Calculated properties

According to hybrid DFT (HSE06), Ba6BiP3 (barium bismuth phosphide) (space group No. 11) has a calculated band gap of 1.0 eV.
At the hybrid DFT (HSE06) level, K2MgTe2 (potassium magnesium telluride) (space group No. 72) shows a calculated band gap of 3.3 eV.
Experiment gives Y1.5In0.5O3 (alloy, Ia-3) a band gap of 4.7 eV (film, UV-vis transmission). At the hybrid DFT (HSE06) level, Y3InO6 (space group Pnnm) shows a calculated band gap of 4.2 eV.
According to DFT (r2SCAN), TiTa3B8 (titanium tantalum boride) (space group No. 191) has a calculated band gap of 0.0 eV.
At the DD-RSH-CAM level, CaSi2O5 (space group P-1) shows a calculated band gap of 9.0 eV.
At the r²SCAN+rVV10 level, BiInS2 (bismuth indium sulfide) (space group No. 11) (remark: without spin-orbit coupling) shows a calculated band gap of 0.0 eV.
At the hybrid DFT (HSE06) level, Li4Sr2MgSi2N6 (space group No. 12) shows a calculated band gap of 4.2 eV.
Measurements on Zn4B6O13 (I-43m) find a band gap of 5.82 eV (powder, absorption spectroscopy). At the hybrid DFT (HSE06) level, Zn4B6O13 (space group I-43m) shows a calculated band gap of 5.5 eV.